rev-vdW-DF2 gives BAlN2 (R3m) a calculated band gap E_g of 3.17 eV. GGA-PBE gives Ca₄ZrO₆ (R3̄c) a calculated band gap E_g of 3.55 eV. GGA-PBE predicts that AuSn8Sb (C222) (+0.75% biaxial strain in the (001) plane) has a calculated band gap E_g of 0.00 eV. HSE06 hybrid DFT predicts that alpha-BiB₃O₆ (C2) (+2.25% isotropic strain within the (100) plane) has a calculated band gap E_g of 5.26 eV. Measurements on unstrained BiB3O6 (C2) find a band gap of 4.55 eV (single crystal).